HfSi<sub>4</sub>C<sub>5</sub> (space group P3m1) by r2SCAN+D3(BJ) -> theoretical band gap 1.4 eV
MoSnO<sub>4</sub> (space group P2<sub>1</sub>3), biaxially strained by +3% in the (001) plane, cell otherwise fixed by r2SCAN -> mean distance to the nearest neighbour 1.829 Å, shortest distance from O to its first shell of neighbours 1.740 Å, longest distance from O to its first shell of neighbours 1.781 Å
CsKAl<sub>2</sub>Pb<sub>2</sub> (space group P4mm), lattice parameters set to CsKIn<sub>2</sub>Pb<sub>2</sub> values by HSE06 -> theoretical band gap 0.0 eV
CsTlTiCl5Br (space group Imm2) by PBEsol -> formation energy -1.6 eV/atom
Ca<sub>2</sub>ZrMnO<sub>6</sub> (space group Fm-3m), lattice parameters set to Sr<sub>2</sub>ZrMnO<sub>6</sub> values by HSE06 -> largest spin moment on one atom 2.715 μB
Hf6CNO (space group P312), -3% uniaxial strain along [1-100] by r2SCAN -> lowest optical phonon at the zone centre (negative if imaginary) 91.28 cm⁻¹
Nb<sub>2</sub>OsNiSn<sub>2</sub> (space group I-42d) by PBEsol -> bulk modulus 170 GPa
CsKSb<sub>2</sub>O<sub>4</sub> (space group C2) by r2SCAN -> electron effective mass 0.84 m_e
Ta<sub>4</sub>W (space group R-3m), uniaxially strained by -1.5% along [11-20] by EAM (force field) (remark: without LO-TO splitting) -> highest zone-center phonon 164 cm-1
KBaSb (space group F-43m) by PBEsol -> electron effective mass 0.23 m_e
GeS<sub>2</sub> (space group Fdd2), uniaxially strained by +1.6% along [010] by PBEsol -> volume 28 Å³/atom [lab value: unstrained GeS2 (Fdd2): volume = 24.82 Å³/atom (diffraction)]
CaAuSb (space group P6<sub>3</sub>mc), uniaxially strained by -2.4% along [1-100] by GAM -> theoretical band gap 0.0 eV
anatase TiO<sub>2</sub>, +1.5% [100] uniaxial strain, lateral dimensions fixed by PBEsol -> theoretical smallest direct gap 2.394 eV [lab value: unstrained TiO2 (anatase, I41/amd): smallest direct gap = 3.5 eV]
PbSnSSe (space group Cm) by r2SCAN -> bulk modulus 24 GPa
Sn<sub>3</sub>Te<sub>2</sub>I<sub>2</sub> (space group C2/m) by GLLB-SC -> theoretical band gap 1.1 eV
Sn4SSeTe2 (space group Pm, No. 6) by HSE06 -> theoretical band gap 0.7 eV
RuPt<sub>5</sub> (space group Cmmm) by r2SCAN -> lowest optical phonon at the zone centre (negative if imaginary) 96.35 cm⁻¹
GaAl2Ge (space group R3m) by PET-OMat-S (machine-learned potential) (remark: without LO-TO splitting) -> highest zone-center phonon 253 cm-1
Al<sub>8</sub>NP<sub>7</sub> (space group P-4m2) by PBEsol (remark: without LO-TO splitting) -> highest zone-center phonon 537 cm-1
TaIrSi (space group F-43m), -0.75% biaxial strain in the (001) plane by TPSS -> energy relative to the unstrained cell 1.566 meV/atom, mean in-plane stress, positive in tension -2.014 GPa
Y2ScMg (space group P4mm) by PBEsol -> resistivity times mean free path, ρλ (mean over directions) 14.80 10⁻¹⁶ Ω m², resistivity times mean free path, ρλ (in the basal plane) 15.70 10⁻¹⁶ Ω m², resistivity times mean free path, ρλ (along c) 13.28 10⁻¹⁶ Ω m², Poisson's ratio (Hill average) 0.315, longitudinal speed of sound in a polycrystal 4.256 km/s, transverse speed of sound in a polycrystal 2.213 km/s
Ga<sub>2</sub>Al<sub>2</sub>N<sub>3</sub>As (space group Cm) by LDA -> volume 13 Å³/atom
Na<sub>2</sub>InGaTe<sub>4</sub> (space group I-4) by r2SCAN -> lowest optical phonon at the zone centre (negative if imaginary) 35.12 cm⁻¹, mean electronic relative permittivity 5.836, long-wavelength refractive index (mean over directions) 2.416
PbCd<sub>2</sub>S<sub>2</sub>Se (space group Cmc2<sub>1</sub>) by r2SCAN (remark: without LO-TO splitting) -> highest zone-center phonon 287 cm-1
HfTiAg (space group P4/nmm) by PBEsol -> density of states within about 0.2 eV of the Fermi level 0.487 states/eV per atom, shear modulus (Hill average) 52.11 GPa, Young's modulus (Hill average) 137.2 GPa, elastic constant C11 196.7 GPa, elastic constant C12 67.63 GPa, elastic constant C13 108.8 GPa
MgCd<sub>3</sub>SeTe<sub>3</sub> (space group P3m1) by HSE06 (remark: without LO-TO splitting) -> highest zone-center phonon 264 cm-1
Hf2SnPtS8 (space group P3m1) by EV93 -> theoretical band gap 1.1 eV
AlB<sub>3</sub>P<sub>2</sub>Bi<sub>2</sub> (space group Cmm2) by PBEsol -> density of states within about 0.2 eV of the Fermi level 0.308 states/eV per atom
GeSiC<sub>2</sub> (space group P-6m2), uniaxially strained by -0.5% along [11-20] by rev-vdW-DF2 -> lowest optical phonon at the zone centre (negative if imaginary) 43.40 cm⁻¹
LiK<sub>2</sub>BiI<sub>6</sub> (space group R3) by PBEsol+D3(BJ) -> volume 37 Å³/atom
CaSnWO<sub>6</sub> (space group P312) by LDA (remark: doubtful) -> hole mass (harmonic mean over directions) 3.229 m_e
Sc<sub>2</sub>ZrTiAu<sub>8</sub> (space group I4/mmm) by AM05 -> theoretical band gap 0.0 eV